Computed values

HSE12+SOC predicts that MgLa2GeO6 (space group R-3) (uniaxial strain ∥ [11-20]: +3%) has a volume of 12 Å³ per atom.
DFT-r2SCAN gives KN3 (space group R-3m) (remark: without LO-TO splitting) a highest zone-center phonon frequency of 2144 cm⁻¹. When KN3 (I4/mcm) is measured, the highest zone-centre phonon is 2030 cm⁻¹ (powder, IR spectroscopy).
DFT-PBEsol predicts that RbLi2PBr6 (space group R-3) has a theoretical band gap of 2.8 eV.
HISS+SOC gives Ba2ZnIn3 (space group Cm) a theoretical band gap of 0.0 eV.
TM predicts that Ge2Si (space group Imm2) (uniaxial strain ∥ [001]: -4.5%) has an energy relative to the unstrained cell of 12.96 meV/atom and a uniaxial stress, positive in tension of -4.019 GPa.
DFT-HSE06 predicts that VPbO2 (space group R-3m) (-1% uniaxial strain along [11-20]) has a volume of 15 Å³ per atom.
DFT-PBEsol predicts that PbCdSn2Se4 (space group P2/m) (+1.5% uniaxial strain along [100], other dimensions held) (remark: without LO-TO splitting) has a highest zone-center phonon frequency of 150 cm⁻¹.
MACE-MPA-0 (machine-learned potential) predicts that Zr2CoNi (space group P21/m) (+1% biaxial strain in the (001) plane) has a lowest optical phonon at the zone centre (negative if imaginary) of 71.49 cm⁻¹.
PET-MAD-S 1.6 (machine-learned potential) gives Ta8CuRuRh2 (space group I4/mmm) (at the lattice parameters of Zr8CuRuRh2) (remark: without LO-TO splitting) a highest zone-center phonon frequency of 152 cm⁻¹.
DFT-r2SCAN gives Na2SiSeO6 (space group R3) (at the lattice parameters of Na2SiTeO6) a mean distance to the nearest neighbour of 1.923 Å and a mean distance from the Se site to its 6 nearest neighbours of 1.848 Å.
PET-OMat-S+D3(BJ) (machine-learned potential) gives NaBO2 (sodium metaborate) (space group Cmc2_1) (+3% [010] uniaxial strain, lateral dimensions fixed) (remark: doubtful: it relaxed to a cell whose proportions differ from the given one's by over 8%; without LO-TO splitting) a highest zone-center phonon frequency of 1413 cm⁻¹.
SCAN+rVV10 predicts that Nb3Ru (space group Fm-3m) has a formation energy of -0.3 eV per atom.
PET-MAD-S 1.6 (machine-learned potential) predicts that NaCuC2 (space group P4/mmm) has an elastic constant C44 of 1.89 GPa and a Poisson's ratio (Hill average) of 0.302.
DFT-HSE06 gives ordered Hg0.25Cd0.75Se (space group P-43m) a formation energy of -0.7 eV per atom.
SevenNet-0 (machine-learned potential) gives YCuP2 (space group I-4m2) (remark: without LO-TO splitting) a highest zone-center phonon frequency of 395 cm⁻¹.
DFT-PBEsol predicts that PbHg4Te5 (space group Imm2) has a hole mass (harmonic mean over directions) of 1.184 m_e.
DFT-HSE06 predicts that MgPbCdZnTe4 (space group P2/m) has a theoretical band gap of 0.3 eV.
DFT-r2SCAN gives ScHfRuNi (space group F-43m) an electron-phonon coupling constant λ of 0.263 and an electrons' mean free path at 300 K of 9.267 nm.
DFT-PBEsol predicts that AgGeNO (space group Pmc21) has a hole mass (harmonic mean over directions) of 0.854 m_e, a shear modulus (Hill average) of 41.84 GPa, a Young's modulus (Hill average) of 105.0 GPa, a highest zone-centre vibration of the computed cell of 867.3 cm⁻¹, a Poisson's ratio (Hill average) of 0.254 and a longitudinal speed of sound in a polycrystal of 4.635 km/s.
PBEsol+SOC predicts that LiB (lithium monoboride) (space group P6_3/mmc) has a volume of 11 Å³ per atom.
DFT-PBEsol predicts that CaGaH5 (space group P2_1) (+1% (001) biaxial strain) has a lowest optical phonon at the zone centre (negative if imaginary) of 44.89 cm⁻¹.
DFT-r2SCAN gives ordered Al0.75In0.25P0.75As0.25 (space group Pmm2) a volume of 22 Å³ per atom.
DFT-HSE06 predicts that Cu6TaVTe8 (space group P-4m2) has a mean electron effective mass of 1.63 electron masses.
DFT-r2SCAN gives GaB3As3Sb (space group P3m1) (remark: without LO-TO splitting) a highest zone-center phonon frequency of 664 cm⁻¹.